DFT results

Crystal	Symmetry	System	Functional	Remark	Result	lab value
Zn$_4$Mn$_3$Fe	P4/mmm, no. 123	-	GGA-PBE	-	net moment 1.31 μB/atom	-
SnSi3C4	P-43m	at 12 GPa	HSE06@PBE	-	computed smallest direct gap 2.592 eV	-
W$_3$NbSSe$_7$	P3m1, no. 156	-	PBE+D3(BJ)	-	volume 19.8 Å³/atom	-
CdPb$_3$Te$_4$	Imma, no. 74	-1.6% equibiaxial strain in (100)	r²SCAN	-	longest distance from Pb to its first shell of neighbours 3.314 Å; strain normal to the (100) plane 0.303 %	-
Te	Pm-3m	started as Pm-3m	LDA	-	volume 31.4 Å³/atom	Te (P3121): volume = 33.94 Å³/atom (diffraction)
AlInO$_3$	Cm, no. 8	-	r²SCAN	doubtful: it includes the strain energy of another functional's geometry	energy of formation -2.38 eV/atom	-
211 MAX phase AlZr$_2$C	-	-	BLYP	-	volume 18.1 Å³/atom	-
ScY2AlO6	R3	-	SevenNet-l3i5 (machine-learned potential)	-	elastic constant C44 70.44 GPa; Poisson's ratio (Hill average) 0.319; longitudinal speed of sound in a polycrystal 7.340 km/s; transverse speed of sound in a polycrystal 3.783 km/s; elastic Debye temperature 544.3 K	-